First-principles data

Crystal & Space group & System & Method & Remark & Result & expt. \\
\hline
Ru9Al7 & Pm-3m & - & GGA-PBEsol & - & shear modulus μ 114 GPa; elastic modulus (E) 293 GPa & - \\
yttrium copper oxide Y$_2$Cu$_2$O$_5$ & Pna2$_1$, no. 33 & - & r2SCAN+U+rVV10 & - & cell volume per atom 13.0 Å^3/atom & volume = 13.05 Å³/atom (diffraction) \\
AgSbO3 & Cmcm & (021) surface & r2SCAN meta-GGA & may be polar & γ$_{surf}$ 1.00 J m⁻² & - \\
CaAg2SiSe4 & I222 & interstitial H & the study of a defect (r2SCAN+rVV10, against HSE06's band edges) & - & mid-gap defect formation energy in the most favourable chemical-potential limit 0.71 eV & - \\
(0001)-oriented Nb$_5$Ge$_3$B surface & P6$_3$/mcm, no. 193 & - & r2SCAN meta-GGA & - & γ$_{surf}$ 2.13 J m⁻² & - \\
Mg5Zn11O(OH)15F15 & P1 & - & derived from HSE06, and from the study of self-trapping (r2SCAN, with the carrier's self-interaction removed), with any spin-orbit correction & - & theoretical separation of the self-trapped hole level from the CBM (any SOC correction included in the gap) 1.16 eV & - \\
calcium lanthanum aluminum silicide CaLaAl$_2$Si$_2$ & P$\bar{6}$m2, no. 187 & - & r2SCAN meta-GGA & - & shear modulus μ 49 GPa; elastic modulus (E) 117 GPa & - \\
Mg$_2$Sc$_7$InTiTe$_{14}$Se$_2$ & R3m, no. 160 & - & r2SCAN+rVV10 & - & ρ 4.97 g/cm^3; decomposition energy ΔE$_d$ (compound minus competing phases) 25 meV per atom; cohesion energy 4.24 eV/atom & - \\
Cu$_2$Hg$_3$BeAl$_2$Te$_8$ & P$\bar{4}$, no. 81 & - & r2SCAN+rVV10 & - & shear modulus μ 21 GPa; elastic modulus (E) 56 GPa & - \\
(110)-oriented cubic pyrochlore yttrium pyrogermanate surface & - & - & r2SCAN meta-GGA & - & valence band maximum below the vacuum level 6.00 eV & - \\
Mg2In12Sn10PTe23 & Imm2 & (010) surface & r2SCAN meta-GGA & on the In6Sn6PTe11 side of (010), O next to Sn, H to P & H$_2$O dissociation barrier relative to the adsorbed molecule at the r2SCAN level 0.77 eV; activation barrier E$_a$ for dissociative adsorption of H$_2$O(g) calculated with the r2SCAN functional 0.41 eV; dissociative chemisorption energy of H$_2$O with fragments on neighbouring sites at the r²SCAN level 0.08 eV; r2SCAN saddle-point energy for H$_2$O dissociation 0.41 eV & - \\
cobalt aluminum vanadium oxide CoAl$_2$VO$_6$ & R3, no. 146 & (10$\bar{1}$7)-oriented surface & r2SCAN meta-GGA & - & γ$_{surf}$ 1.25 J m⁻² & - \\